rock-salt CaSe, +1% [111] uniaxial strain by DFT (PBEsol) => calculated bandgap energy 1.86 eV; vs expt.: unstrained CaSe (NaCl structure, Fm-3m): band gap 3.85 eV (2 K, indirect, X-Gamma)
PtNi4 (I4/m), -1.5% [110] uniaxial strain by HSE06 hybrid DFT => calculated bandgap energy 0.00 eV
SrY2F8 (C2/m), -1.5% [001] uniaxial strain by HISS => calculated bandgap energy 10.57 eV
Y3O (R-3c) by r2SCAN meta-GGA => calculated bandgap energy 0.00 eV
Ir2InGa (P4/mmm) by AM05 => calculated bandgap energy 0.00 eV
C6N4 (P2_1/c), under 1.5 GPa pressure by GLLB-SC => calculated bandgap energy 3.00 eV
LiAlC2O6 (R-3) by DD-r2SCANH => calculated bandgap energy 8.99 eV
K2SrTa2O7 (I4/mmm), under 12 GPa pressure by HSE06 hybrid DFT => calculated bandgap energy 3.58 eV; vs expt.: K2SrTa2O7 (I4/mmm) at ambient pressure: band gap 3.8 eV (powder, diffuse reflectance)
Ga4S4TeSe (Imm2) by DFT (PBEsol) => calculated bandgap energy 2.00 eV
AgTeO (P1) by HSE06 hybrid DFT => calculated bandgap energy 1.37 eV
KGaS2 (I4/mcm) by DD-PBE0+SOC => calculated bandgap energy 4.58 eV
ZnCdPb2P3As (P1) by r2SCAN meta-GGA => calculated bandgap energy 0.00 eV